Formula; Symmetry; Case; Method; Remark; Volume [Å³ per atom]; experimental value
RuB2; Pmmn; -0.5% biaxial strain in the (100) plane; HISS; -; 8.7; unstrained RuB2 (Pmmn): volume = 8.97 Å³/atom (diffraction)
K2SrMgBi2; P-4m2; -; AM05; -; 39.0; -
Cu₂STe; No. 122; -; PET-MAD-S 1.6 (machine-learned potential); -; 20.8; -
TaNi; No. 63; -; HSE12s; -; 14.2; -
In₄Se₃S; No. 160; -1% uniaxial strain parallel to [112̄0]; rVV10; -; 29.6; -
GaAl₃N₃As; No. 8; -; r²SCAN+SOC; -; 13.3; -
Ti₂ZrMoN₄; No. 187; -; OFR2; -; 10.4; -
B27 TiSi; -; under biaxial strain of +0.5% in the (001) plane; DFT (PBEsol); -; 14.6; -
Nb6VPt; Pm-3; -; BLYP; -; 18.1; -
Hf₃Pt₂SSe₉; No. 156; +1% uniaxial strain parallel to [11̄00]; rVV10; -; 24.4; -
Zr₃N₂; No. 166; -; PET-OMat-S (machine-learned potential); -; 14.6; -
Sn₂Si; No. 12; -; DFT (PBEsol); doubtful: it relaxed to a cell whose proportions differ from the given one's by over 8%; 29.1; -
EuOH; No. 166; under biaxial strain of -3% in the (0001) plane; r²SCANh; -; 13.0; -
GeC; No. 187; under biaxial strain of -1% in the (0001) plane; DFT-LDA; -; 11.7; -
NiInSn; No. 46; -; DFT (PBEsol); -; 18.1; -
Co₆ZnGaSi₄; No. 191; -; PET-OMat-S (machine-learned potential); -; 13.0; -
ZnGePAs; No. 160; -; PET-OMat-S (machine-learned potential); -; 22.2; -
HfSiO₄; No. 119; -; PET-MAD-S 1.6 (machine-learned potential); -; 11.3; HfSiO4 (I41/amd): volume = 10.73 Å³/atom (diffraction)
CsAgAsCl₆; No. 5; +0.5% uniaxial strain parallel to [001]; HSE06 hybrid DFT; -; 34.8; -
SrSnO₃; No. 148; -; PET-OMat-S (machine-learned potential); -; 15.2; SrSnO3 (Pnma): volume = 13.13 Å³/atom (diffraction)
Co₂Ag₃; No. 166; -; HISS; doubtful: it relaxed to a cell whose proportions differ from the given one's by over 8%; 16.2; -
AgSc2AsSe2; I-4m2; +2% uniaxial strain along [100]; DFT (PBEsol); -; 26.8; -
Li₂CdGeS₂Se₂; No. 5; -; MS-PBEl; -; 23.4; -
TiAg₂Au; No. 69; -; HSE06 hybrid DFT; doubtful; 17.7; -
Sc₆B₂InSn; No. 225; -; DFT (PBEsol); -; 19.7; -
In3AlP3As; Amm2; -; DFT-LDA; -; 24.4; -
two-layer pseudowollastonite (CaSiO₃); -; under biaxial strain of -1% in the (001) plane; MACE-MPA-0 (machine-learned potential); -; 13.6; unstrained CaSiO3 (C2/c): volume = 13.27 Å³/atom (diffraction)
KTl₂TaO₄; No. 8; -; r2SCAN meta-GGA; -; 21.2; -
MgCdC₂N₄; No. 166; (1,1) superlattice; DFT (PBEsol); -; 12.0; -
Sc3CuRh2Ga3; P-62m; -; DFT (PBEsol); -; 16.1; -
NaAlSnS₄; No. 82; -; HISS; -; 25.8; -
MnMoS₄; No. 10; -; rVV10; doubtful; 18.6; -